We ran HSE06 on Hf3N4 in R-3m, rhombohedral and found that its calculated band gap is 2.02 eV. Experimentally, Hf3N4 (I-43d) has a band gap of 2.05 eV (soft X-ray absorption and emission spectroscopy).